First-principles data

ordered Cd₀.₇₅Zn₀.₂₅S₀.₅Te₀.₅ in P3m1 | LAK (remark: doubtful: it includes the strain energy of another functional's geometry) | formation enthalpy -0.74 eV/atom
ordered Mg₀.₅Hg₀.₅SnAs₁.₅P₀.₅ in P1 | vdW-DF2 | lowest zone-center optical phonon frequency (negative if imaginary) 34.30 cm-1
TiNb₃C₂N₂ in I4/mmm | DFT-PBEsol | formation enthalpy -1.07 eV/atom
ordered Cd₁.₅Zn₀.₅CuO₃ in C2 | BLYP (remark: doubtful: the run may have ended in a false, metastable or unconverged electronic or spin state) | average DOS within approximately ±0.4 eV of the Fermi level 0.646 states/eV per atom | largest atomic spin magnetic moment 0.000 μ_B
ScPt2Zn in P4/mmm | DFT-HSE06 | C13 100.9 GPa | C33 333.1 GPa | C44 62.77 GPa | Poisson's ratio (Hill) 0.346
Cr3Si-type V₃Ni | DFT-PBEsol (remark: without LO-TO splitting) | highest Γ-point phonon frequency 336 cm-1
Ba₂Bi₂O₂S₃ in C2/m, -2.25% biaxial strain in the (100) plane, other dimensions held | DFT-r2SCAN | ⟨dNN⟩ 2.426 Å | shortest O–neighbor distance in the first coordination shell 2.063 Å | longest O bond length in the first coordination shell 2.063 Å
Na2ZnSiSe4 in I-42m | PBEsol+D4 | formation enthalpy -0.76 eV/atom
ordered AlP₀.₂₅As₀.₇₅ in Pmm2 | DFT-HSE06 | formation enthalpy -0.66 eV/atom
MgPb₄Te₂S₂Se in C2/m | DFT-r2SCAN | volume per atom 28.6 A^3/atom
ordered Mg₀.₅Zn₀.₅Se in R3̄m | WC | bulk elastic modulus 70 GPa
α-quartz SiO2 in P3221, at 12 GPa | non-SCC DFTB (tight binding) | volume per atom 9.9 A^3/atom; vs measured: SiO2 (P3121) at ambient pressure: volume 12.56 Å³/atom (diffraction)
Ba₃FeBi₂O₉ in P3̄m1 | PBEsol+SOC | net spin moment 0.28 μB per atom
Ca₃PCl₃ in Pm, on the lattice of Cd3PCl3 | DFT-r2SCAN | ⟨dNN⟩ 2.631 Å | mean distance d_avg of the 4 nearest atoms from the Ca site 2.656 Å
Fe₃S₄ (iron(II,III) sulfide) in Fd3̄m | DFT-PBEsol (remark: doubtful) | lowest zone-center optical phonon frequency (negative if imaginary) -99.43 cm-1
CaScS₂ in P4/mmm | HSE12s | theoretical band gap 0.00 eV
InGaSSe in P63mc | r²SCAN+D3(BJ)-ATM | theoretical minimum vertical band gap 1.122 eV
Ag2HgSiSe4 in Pmn21 | DFT-HSE06 | theoretical minimum vertical band gap 1.039 eV
ZrGa2-type TiAl₂, -2% biaxial strain in the (100) plane | DFT-r2SCAN (remark: without LO-TO splitting) | highest Γ-point phonon frequency 384 cm-1
HfRuI₆ in P3̄1m, +1.5% biaxial strain in the (0001) plane, other dimensions held | r²SCAN+D3(BJ) | lowest zone-center optical phonon frequency (negative if imaginary) -48.09 cm-1
B₂NAs in Pmn2₁ | DFT-r2SCAN (remark: doubtful: the gap is so narrow that the bands may be crossed or inverted) | theoretical band gap 0.08 eV
Cd₂Pb₂SnS₅ in R3m | DFT-PBEsol (remark: doubtful) | εs 84.4
RuPt in Pmma | PET-OMat-S (machine-learned potential) | formation enthalpy 0.10 eV/atom
AlGaSb2 in R3m, 1 + 1 superlattice | r²SCAN+D3(BJ) | volume per atom 28.7 A^3/atom